At the PBEsol+D3 level, C8H8I4 (space group P2_1/c) shows a CBM effective mass of 2.17 m_e. According to LDA, Ag3AsO3 (space group R3c) ((0001)-plane biaxial strain: -0.75%) has a CBM effective mass of 1.06 m_e. According to rVV10, Y2SeO5 (space group Aem2) has a CBM effective mass of 1.85 m_e. At the optB88-vdW level, C10H15N3S8 (space group P1) shows a CBM effective mass of 3.20 m_e. At the LDA level, rhombohedral S (space group R-3) (+0.75% biaxial strain in the (0001) plane) shows a CBM effective mass of 0.63 m_e. According to WC, LaCsSeTe (space group R3m) has a CBM effective mass of 0.58 m_e. According to r2SCAN, NaFeO3 (space group R-3) (remark: doubtful) has a CBM effective mass of 6.26 m_e. According to r2SCAN, Ta2MoO8 (space group Cmm2) (remark: doubtful) has a CBM effective mass of 2.77 m_e. According to HSE06+D3, SiCl3 (space group R-3) has a CBM effective mass of 1.62 m_e. At the PBEsol+D3 level, C3H3N7S3 (space group P-1) (at 3 GPa) (remark: doubtful) shows a CBM effective mass of 0.99 m_e. Experimentally, unstrained ZnTe (F-43m) has an electron mass of 0.13 m_e. At the r2SCAN level, ZnTe (space group P6_422) (-3.6% (11-20) biaxial strain, out-of-plane dimension fixed) shows a CBM effective mass of 0.24 m_e. At the mTASK level, stillwellite-type CaBPO5 (remark: doubtful) shows a CBM effective mass of 0.76 m_e.